Calculated properties

IrNiCu (space group P3m1, no. 156) by DFT (r2SCAN) -> total magnetic moment per atom 0.30 μB/atom
AlN (space group F-43m, no. 216), at 3 GPa by WC -> calculated lowest direct bandgap 4.197 eV [experiment: AlN (F-43m): smallest direct gap 5.93 eV (film, spectroscopic ellipsometry)]
CdZn2S3 (space group P3m1, no. 156), -3.6% axial strain in the [1-100] direction by DFT (r2SCAN) -> volume per atom 21.1 Å³ per atom
Zn7S2Se5 (space group R3m, no. 160) by DFT (LDA) -> mh* (harmonic average over directions) 0.273 mₑ
TiGeO4 (space group Cmmm, no. 65) by GW (G0W0 from PBE) -> calculated electronic band gap 2.74 eV
Cd2GaTaAs4 (space group Pmm2, no. 25) by DFT (PBEsol) (remark: doubtful) -> isotropic shear modulus μ (Hill approximation) 14.46 GPa, aggregate Young's modulus Y (VRH) 40.22 GPa, Poisson's ratio (Voigt–Reuss–Hill average) 0.391, vL (polycrystal) 3.579 km/s, polycrystalline shear wave velocity 1.515 km/s, Debye temperature derived from elastic moduli 173.1 K
BaPbSn2F8, 2D sheet, biaxial in-plane strain ε = +3% by hybrid DFT (HSE06) -> calculated lowest direct bandgap 5.484 eV
TaW2 (space group I4/mmm, no. 139) by DFT (PBEsol) -> lattice constant a 3.185 Å, unit-cell edge length c 9.610 Å, volumetric mass density 18.68 g cm⁻³, mean NN distance 2.745 Å
MgLa2O4 (space group I4/mmm), -0.8% biaxial strain in the (001) plane by DFT (PBE) -> energy relative to the unstrained structure 1.356 meV/atom, half-trace of the in-plane stress tensor (compression negative) -2.034 GPa
YPb3 (space group Pm-3m, no. 221) by PBEsol+SOC (remark: doubtful) -> density of states within about 0.2 eV of the Fermi energy 0.578 states/eV per atom, mean Fermi speed 5.066 10⁵ m/s
dolomite-type CaB2SnO6, at 12 GPa by DFT (PBEsol) -> lattice constant a 4.809 Å, unit-cell edge length c 15.19 Å, volumetric mass density 4.527 g cm⁻³, mean NN distance 1.525 Å, shortest O–neighbor distance in the first coordination shell 1.370 Å, longest O bond length in the first coordination shell 1.370 Å [experiment: CaB2SnO6 (nordenskiöldine, R-3) at ambient pressure: density 4.2 g/cm³; CaB2SnO6 (nordenskiöldine, dolomite type, R-3) at ambient pressure: a = 4.862, c = 15.95 Å (X-ray powder diffraction)]
Sr2MgWO6 (space group Fm-3m), at 2 GPa by HSE06@PBE -> calculated electronic band gap 4.68 eV [experiment: Sr2MgWO6 (I4/m) at ambient pressure: optical gap 3.6 eV (onset of absorption, approximate)]
HfSSe (space group P2/m, no. 10) by SCAN (remark: doubtful: it includes the strain energy of another functional's geometry) -> formation energy from the elements -1.62 eV/atom
Ti4S5Se3 (space group P3m1, no. 156), P3m1 configuration, 10% heteroatomic pairs by rev-vdW-DF2 (remark: doubtful: it includes the strain energy of another functional's geometry) -> formation energy from the elements -1.20 eV/atom
Ta3WC4 (space group R-3m, no. 166), +2% axial strain in the [0001] direction by PET-MAD-S 1.6 (machine-learned potential) -> volume per atom 11.0 Å³ per atom
TiGe2 (space group I4/mmm) by SCAN (remark: doubtful: it includes the strain energy of another functional's geometry) -> formation energy from the elements -0.31 eV/atom